Computed values

When a sheet of ZrS2 is calculated with SevenNet-l3i5 (machine-learned potential) (remark: without LO-TO splitting), the ω_max(Γ) is 354 1/cm.

We ran DFT-r2SCAN on InLiO in P4/mmm (+1.5% equibiaxial strain in (001)) (remark: without LO-TO splitting) and found that its ω_max(Γ) is 374 1/cm.

Experiment gives CdS (F-43m) a highest zone-centre phonon of 246 cm⁻¹ (film, 4.1 nm, 100 K, in situ resonant Raman). We ran Stillinger-Weber (force field) on wurtzite CdS in P63mc (applied [0001]–[1-100] shear of +2.25%) (remark: without LO-TO splitting) and found that its ω_max(Γ) is 385 1/cm.

When La4N3F3 in P2/m is calculated with DFT-PBE (remark: without LO-TO splitting), the ω_max(Γ) is 537 1/cm.

When BaSrHfTiO6 in F-43m is calculated with SevenNet-l3i5 (machine-learned potential) (remark: without LO-TO splitting), the ω_max(Γ) is 788 1/cm.

When ZrTi3Si4 in Pm is calculated with PET-MAD-S 1.6 (machine-learned potential) (remark: without LO-TO splitting), the ω_max(Γ) is 437 1/cm.

We ran DFT-PBEsol on ZrTiN2 in P-6m2 (+1.5% equibiaxial strain in (0001)) (remark: without LO-TO splitting) and found that its ω_max(Γ) is 673 1/cm.

Measurements on unstrained SrS (Fm-3m) find a zone-centre TO phonon of 185 cm⁻¹. When SrS in Fm-3m (cell parameters taken from SrSe) is calculated with revPBE (remark: without LO-TO splitting), the ω_max(Γ) is 115 1/cm.